Computed values

titanium(IV) selenide (R-3m), wavelength: 700, thickness: 10 by r2SCAN+D4 (remark: only rough, in a semimetal) => ratio of the second-largest to the largest principal plasma energy 1
rock-salt lutetium monosulfide by r2SCAN, from the Fermi surface => directionally averaged Drude plasma energy 7.37 eV
Pd<sub>2</sub>HfS<sub>6</sub> (P-3m1) by r2SCAN+rVV10 => K<sub>0</sub> 42 GPa
GdCuO<sub>2</sub> (Pnma) by Boltzmann equation in the hybrid HSE06 => off-diagonal share of the lattice thermal conductivity at 300 K in an HSE06 BTE calculation 2.45 %, HSE06 mean relative line width of the phonon modes at 300 K from the Peierls-Boltzmann equation 1.82 %
RuRh<sub>3</sub>In<sub>4</sub> (Im-3m) by DFT (PBEsol) => electrical resistivity at 300 K 4 uOhm cm
LiBiGeS4 (P4/nnc) by r2SCAN+rVV10 => E<sub>form</sub> -0.6 eV atom⁻¹
BiGaSe<sub>2</sub>(01-15) slab (R-3m) by r2SCAN+rVV10 => vacuum work function 4.9 eV
BaFe<sub>2</sub>Se<sub>3</sub> (Pmc2<sub>1</sub>) by DFT (r2SCAN) => K<sub>0</sub> 36 GPa [measured: BaFe2Se3 (Pnma): bulk modulus = 33 GPa (powder, synchrotron X-ray diffraction in a diamond anvil cell with helium)]
MgNbB<sub>4</sub> (P6/mmm) by DFT (r2SCAN) => magnetic moment 0.0 μ_B/atom
Fe<sub>2</sub>CoP<sub>6</sub> (P-1), wavelength: 248 by HSE06 with independent particles => linear absorption coefficient at a wavelength of 248 nm from HSE06 hybrid-functional bands 149.97 per μm, independent-particle optical dielectric constant from the HSE06 band structure 14.70
Mo<sub>5</sub>As<sub>4</sub>Se (P-6m2) by DFT (r2SCAN) => volumetric mass density 8.76 g/cm3, formation energy ΔE<sub>cp</sub> relative to the most competing phases 169 meV per atom, cohesive energy per atom 4.42 eV atom⁻¹, total density of states (TDOS) at E<sub>F</sub> 0.38 per eV per atom
BiIn7Sb2Te6 (P3m1) by hybrid DFT (HSE06) => magnetic moment 0.0 μ_B/atom
CsLiBe<sub>2</sub>I<sub>4</sub>Br<sub>2</sub> (P1) by GW (G0W0@r2SCAN) => calculated bandgap 6.4 eV
Pt<sub>3</sub>Hf<sub>3</sub>Re<sub>8</sub>Se<sub>12</sub>S<sub>16</sub> (P-1) by vdW-DF-cx => volumetric mass density 7.68 g/cm3, formation energy ΔE<sub>cp</sub> relative to the most competing phases 32 meV per atom
Ga<sub>4</sub>Bi<sub>3</sub>Sb(101) slab (I-42m) by DFT (r2SCAN) => γ<sub>surf</sub> 0.5 J m⁻²
BaAu2SiTe4 (I222) by G0W0 with spin-orbit coupling => calculated bandgap 0.9 eV
Zn3Ge2 (R-3c) by DFT (r2SCAN) => cell volume per atom 18 Å3/atom
LuInO<sub>3</sub> (R-3), temperature: 300 by DFT (r2SCAN) => κ<sub>L</sub> along the highest-κ direction at 300 K (r2SCAN, BTE) 11.78 W m-1 K-1, mean κ<sub>lat</sub> at 300 K with no phonon–isotope scattering (r2SCAN phonon BTE) 11.61 W m-1 K-1, four-phonon (4ph) share of scattering among the phonons responsible for heat transport at 300 K from the Peierls–Boltzmann equation in r2SCAN 3.9 %, phonon MFP at 50% of cumulative κ<sub>L</sub> at 300 K from the Boltzmann transport equation with r2SCAN 142.4 nm, r2SCAN-BTE κ<sub>l</sub> ∥ a at 300 K 11.78 W m-1 K-1, lattice contribution to the thermal conductivity along b at 300 K (Boltzmann transport, r2SCAN meta-GGA) 11.78 W m-1 K-1
hafnium carbodiimide (C2/c) by r2SCAN+rVV10 => magnetic moment 0.0 μ_B/atom
SiB<sub>4</sub>CP<sub>4</sub> (R3m), temperature: 300 by Boltzmann equation in r2SCAN => Tr(κ<sub>L</sub>)/3 (r2SCAN, T = 300 K) 329.3 W m-1 K-1, κ<sub>lat</sub> along the lowest-conductivity axis (T = 300 K, BTE, r²SCAN) 240.48 W m-1 K-1, r2SCAN Boltzmann-transport lattice thermal conductivity anisotropy (highest/lowest direction) at 300 K 1.55, mean phonon Γ/ω at 300 K (r2SCAN BTE) 0.15 %, off-diagonal fraction κ<sub>OD</sub>/κ<sub>L</sub> at 300 K (BTE, r2SCAN) 0.09 %
Mg<sub>6</sub>HfS<sub>8</sub> (Fm-3m) by hybrid DFT (HSE06) => magnetic moment 0.0 μ_B/atom
TlSbSe<sub>2</sub> (C2/c) by r2SCAN+rVV10 => volumetric mass density 6.74 g/cm3, formation energy ΔE<sub>cp</sub> relative to the most competing phases 20 meV per atom, cohesive energy per atom 2.99 eV atom⁻¹
MgZnAl<sub>2</sub>Sb<sub>2</sub>Te<sub>2</sub> (P2<sub>1</sub>) by G0W0 with the Wannier-Mott model (from r2SCAN) (remark: with the binding by the Wannier-Mott model) => calculated optical bandgap at the G0W0/BSE level 2.56 eV, G0W0-BSE energy of the first direct exciton 2.56 eV
Hf<sub>2</sub>TaCo<sub>20</sub>B<sub>6</sub> (Fm-3m) by DFT (r2SCAN) => K<sub>0</sub> 226 GPa